DFT results

crystal & space group & case & method & atomic volume [Å^3/atom] & lab value \\
\hline
CoBa$_2$SbO$_6$ & Fm$\bar{3}$m & spin-restricted & r2SCAN+U & 13 & - \\
BAsO3 & Cc & - & r2SCAN meta-GGA & 14 & - \\
FeCr4VS8 & P2/m & - & HSE06 hybrid DFT & 17 & - \\
UFeN$_2$Br$_2$ & Cmcm & - & r2SCAN+rVV10 & 19 & - \\
CeNi4Pb & F-43m & - & r2SCAN meta-GGA & 15 & - \\
Nb7Fe3B8 & P6/mmm & - & DFT (PBE) & 11 & volume 11.01 Å³/atom (295 K, diffraction) \\
TlAgO2 & R-3m & - & r2SCAN+rVV10 & 16 & - \\
MnTlF$_6$ & P$\bar{1}$ & - & r2SCAN+U & 14 & - \\
GaCdKS$_3$ & P222$_1$ & - & r2SCAN meta-GGA & 26 & - \\
Be$_2$HBO$_3$F$_2$ & P1 & - & HSE06 hybrid DFT & 10 & - \\
Os$_3$Ni$_2$Ti$_3$Hf$_2$ & Pmma & - & r2SCAN meta-GGA & 15 & - \\
FeMnGd$_2$C$_4$ & Amm2 & - & r2SCAN meta-GGA & 13 & - \\
BeRe$_6$B$_2$ & P6$_2$22 & - & r2SCAN meta-GGA & 12 & - \\
K2CoMnO4 & I-4 & - & r2SCAN+U & 15 & - \\
TaNSe & Pmmn & - & r2SCAN meta-GGA & 19 & - \\
VLuO$_3$ & Pnma & - & HSE06 hybrid DFT & 11 & - \\
Lu2(O2)3 & P63/mmc & - & r2SCAN meta-GGA & 23 & - \\
Tl$_3$VO$_4$ (thallium(I) orthovanadate) & R3m & - & r2SCAN meta-GGA & 20 & - \\
Eu$_4$Li$_3$As$_3$F$_2$ & R3m & - & r2SCAN meta-GGA & 21 & - \\
AgK$_3$Br$_4$ & Pm$\bar{3}$m & - & r2SCAN+rVV10 & 32 & - \\
AlFeBaH$_6$ & P312 & - & r2SCAN meta-GGA & 10 & - \\
In$_3$Ho$_5$ & Pbam & - & r2SCAN meta-GGA & 28 & - \\
La$_2$ZnTiO$_6$ (lanthanum zinc titanate) & C2/m & - & HSE06 hybrid DFT & 12 & La2ZnTiO6 (P21/c): volume 12.33 Å³/atom (diffraction) \\
SrMgC$_2$O$_6$ & R32 & - & r2SCAN meta-GGA & 12 & - \\